Computed values

Crystal; Symmetry; System; experiment; Theory; Remark; Result
orthorhombic PtNi2B; Cmcm; O_i^{×} defect, 24-atom host supercell; -; PBEsol+U; -; near-Fermi-level density of states (DOS, window half-width ≈ 0.4 eV) 0.456 states/eV per atom
MnP-type IrSi; Pnma; -; volume 13.99 Å³/atom (diffraction); PET-MAD-S 1.6 (machine-learned potential); -; V/N 14.4 A^3/atom
NiSiO3; C2/c; -; -; DFT-HSE06; -; formation energy -2.33 eV per atom
orthorhombic CaMg2Ir; Cmcm; Ag_Mg defect, sublattice concentration 1/16; -; PET-MAD-S 1.6 (machine-learned potential); -; substitution energy 0.53 eV
orthorhombic Fe2Pt3Al; Cmmm; -; -; PET-OMat-S (machine-learned potential); -; formation energy -0.49 eV per atom
orthorhombic Mn6Fe4CoGe; Amm2; -; -; optPBE-vdW; doubtful: it includes the strain energy of another functional's geometry; formation energy 0.07 eV per atom
cubic Ti2CoCu; Fm-3m; Cd_Cu defect, sublattice concentration 1/8; -; AM05; -; near-Fermi-level density of states (DOS, window half-width ≈ 0.4 eV) 1.245 states/eV per atom
(100)-oriented tetragonal AgZnAsO4 surface; I-4; 12.4 Å thick film; -; DFT-HSE06; -; EA 4.74 eV
(11-20)-oriented rhombohedral Sc4Pt2AuAg surface; R-3m; 9.3 Å thick film; -; DFT-PBEsol; -; theoretical bandgap 0.00 eV
tetragonal SrCuPtGe2; I-4m2; -; -; PET-OMAD-S (machine-learned potential); -; formation energy -0.58 eV per atom
monoclinic Hf7TiC6N2; Cm; -; -; OFR2; -; near-Fermi-level density of states (DOS, window half-width ≈ 0.4 eV) 0.152 states/eV per atom
monoclinic Zr2CoGe; P21/m; -; -; DFT-HSE06; -; near-Fermi-level density of states (DOS, window half-width ≈ 0.2 eV) 0.752 states/eV per atom
Ti3WAl2; P4/mmm; Cr substituting for W, 1 in 4; -; DFT-PBEsol; -; substitution energy 0.22 eV
hexagonal Nb4GaC2P; P-6m2; Sn_Ga defect, sublattice concentration 1/4; -; OFR2; doubtful: it includes the strain energy of another functional's geometry; substitution energy 0.37 eV
Y3Co2Sn3; C2/m; (010) surface, 6.5 Å film; -; DFT-r2SCAN; -; work function Φ 4.13 eV
(11-20)-oriented hexagonal CsRbLa2O4 surface; P-6m2; 5.6 Å thick film; -; DFT-HSE06; -; ionisation energy 3.05 eV